GGA-PBEsol run on CaZnO2 in Cmmm, #65 finished: atomic volume = 15 A^3/atom
GGA-PBEsol run on MoNbTi2O8 in C2/m, #12 finished: atomic volume = 11 A^3/atom
GGA-PBE run on SiSn in P3m1, -1% biaxial strain in the (11-20) plane finished: atomic volume = 28 A^3/atom
MACE-MPA-0 (machine-learned potential) run on InGe in I-4m2 finished: atomic volume = 23 A^3/atom
GGA-PBEsol run on TaNbAs2O10 in Pm, #6 finished: atomic volume = 12 A^3/atom
GGA-PBEsol run on NiCoSi2 in P4/mmm finished: atomic volume = 11 A^3/atom
GGA-PBEsol run on CsCl-type RuAl finished: atomic volume = 13 A^3/atom [experimental value: volume 13.39 Å³/atom (diffraction)]
rigid-ion Morse (force field) run on cubic BaZrO3 in Pm-3m, -1% biaxial strain in the (110) plane finished: atomic volume = 15 A^3/atom [experimental value: unstrained BaZrO3 (Pm-3m): volume 14.73 Å³/atom (diffraction)]
LDA run on Si2GeO6 in C222, #21, +1% biaxial strain in the (001) plane finished: atomic volume = 15 A^3/atom
GGA-PBE run on PdNi in Pmmn, #59, spins alternating (110) planes finished: atomic volume = 13 A^3/atom
GGA-PBEsol run on linnaeite (Co3S4) finished: atomic volume = 14 A^3/atom [experimental value: volume 14.91 Å³/atom (diffraction)]
PET-OMat-S (machine-learned potential) run on L12 MnNi3 in Pm-3m, +0.5% biaxial strain in the (111) plane finished: atomic volume = 11 A^3/atom [experimental value: unstrained MnNi3 (Pm-3m): volume 11.60 Å³/atom (diffraction)]